First-principles data

Hf2Zr2N3 [R3m] by GGA-PBEsol => mean atomic volume 13 Å^3/atom
Sn4SiGe3 [Pmm2, #25] by SOGGA => formation energy 0.1 eV/atom
C4H12CuN2O4 [P2_1/c, #14], external pressure of 2 GPa by HSE06+D3 => mean atomic volume 8 Å^3/atom [expt.: C4H12CuN2O4 (P21/c) at ambient pressure: volume 8.71 Å³/atom (295 K, diffraction)]
GaNiSe2 [P-4m2, #115] by GGA-PBEsol => formation energy -0.4 eV/atom
Sb2B2P3As [P3m1, #156] by HSE => formation energy 0.0 eV/atom
HfTiZr2Ta4Ge4 [P4mm], -2% uniaxial strain along [100] by r²SCAN => mean atomic volume 18 Å^3/atom
CsNa2P [Fm-3m] by DFT-LDA => bulk modulus B 26 GPa
Sn2MgSrO6 [R3, #146], constrained to the MgCdSn2O6 lattice by MS1 => electron effective mass 0.33 m_0